Compound  Space group  Case  experiment  Method  Remark  Result
AgAl3As2Se2  P-4m2, No. 115  -  -  r2SCAN  -  average electron effective mass 0.16 m0
Ga5N4Sb  R3m, No. 160  -  -  PET-MAD-S 1.6 (machine-learned potential)  -  lowest Γ-point phonon frequency excluding acoustic modes (imaginary reported as negative) 37.93 1/cm
InZrF5  Imm2, No. 44  -  -  vdW-DF  -  theoretical lowest direct band-gap energy E_dir 4.007 eV
YAu2Ge2  I4/mmm, No. 139  -  -  r2SCAN+SOC  -  volume 19.7 Å3/atom
Na2CuAsSe4  I-42m, No. 121  -  -  PBEsol  -  heat of formation -0.37 eV/atom
TiSn2  I4/mcm, No. 140  -  -  PBEsol  -  volume 21.6 Å3/atom
PdNiSn  P4/nmm, No. 129  -  -  LDA  -  theoretical electronic band gap 0.00 eV
Zr3VCN  Imm2, No. 44  -  -  r2SCAN  -  lowest Γ-point phonon frequency excluding acoustic modes (imaginary reported as negative) 152.1 1/cm
SrCaMg2  C2/m, No. 12  -  -  TM  -  volume 32.8 Å3/atom
CuY2ScN  P4/mmm, No. 123  -  -  PET-OMAD-S (machine-learned potential)  -  bulk modulus B0 90 GPa
VNb2Mn3  P4/mmm, No. 123  -  -  HSE06  -  lowest Γ-point phonon frequency excluding acoustic modes (imaginary reported as negative) 119.6 1/cm
Pb5S4Se  R3m, No. 160  -  -  PBEsol  without LO-TO splitting  highest phonon wavenumber at q = 0 (without LO–TO splitting) 244 1/cm
CdHg4Se5  I-4m2, No. 119  -  -  PBEsol  without LO-TO splitting  highest phonon wavenumber at q = 0 (without LO–TO splitting) 178 1/cm
BaMg2PtSi  I4mm, No. 107  -  -  PET-OMAD-S (machine-learned potential)  -  bulk modulus B0 56 GPa
MgCdS2  P3m1, No. 156  [1-100] axis strained uniaxially by -2%  -  r2SCAN  -  lowest Γ-point phonon frequency excluding acoustic modes (imaginary reported as negative) 62.35 1/cm
Fe5Ir  Cmmm, No. 65  -  -  v2-sregTM  -  net magnetic moment μ 2.32 μ_B/atom
Ta2Mo2GeSi  P4mm  -  -  r2SCAN  -  ρ0 × λ (∥ c) 23.28 10⁻¹⁶ Ω m²
Ge2Si  P3m1  -0.75% biaxial strain in the (0001) plane  -  LDA  -  volume 21.1 Å3/atom
TiSi2C3  P6_3mc, No. 186  [0001] axis strained uniaxially by +2%  -  ωB97X  -  theoretical electronic band gap 6.13 eV
In6AsP3Sb2  P1  -  -  r2SCAN  -  lowest Γ-point phonon frequency excluding acoustic modes (imaginary reported as negative) 43.49 1/cm
Ca2Si3GeO10  P-1  -  -  rigid-ion Morse (force field)  -  volume 10.8 Å3/atom
Zr2TiMo3N6  P312, No. 149  -  -  r2SCAN  -  lattice parameter a 5.079 Å; cell length c 5.726 Å; volumetric mass density 7.817 g/cm³; mean NN distance 2.186 Å
Sb4Se3  R-3m, No. 166  [1-100] axis strained uniaxially by +1%  -  rev-vdW-DF2  -  elastic strain energy 0.499 meV atom⁻¹; tension-positive uniaxial stress 0.539 GPa
GaAsS4  I-4  at 1.5 GPa  -  vdW-DF3-opt2  -  volume 21.8 Å3/atom
Na2PtI6  R-3, No. 148  -  -  r2SCAN+D3(BJ)  without LO-TO splitting  highest phonon wavenumber at q = 0 (without LO–TO splitting) 178 1/cm
IrRuPt2O8  Immm, No. 71  -  -  HSE06  -  maximum spin magnetic moment on a single atom 1.190 μB
Ga3BN2P2  P-4m2, No. 115  -  -  PBEsol  -  bulk modulus B0 146 GPa
PtAuBi3  P2_1/m, No. 11  -  -  HSE06  -  heat of formation -0.17 eV/atom
Ni3Pd  I4/mmm, No. 139  -  -  PBEsol  -  lowest Γ-point phonon frequency excluding acoustic modes (imaginary reported as negative) 158.6 1/cm
wurtzite ZnTe  -  -  ZnTe (P63mc): band gap = 2.3 eV (nanostructure, micro-photoluminescence of single nanowires at room temperature)  LDA  -  theoretical electronic band gap 1.03 eV
CaZnOS  P3m1, No. 156  -  -  AFQMC  -  cohesive energy of the solid 4.338 eV/atom
Mg3IrGa3Ge2  P-62m, No. 189  -  -  HSE06  -  volume 17.6 Å3/atom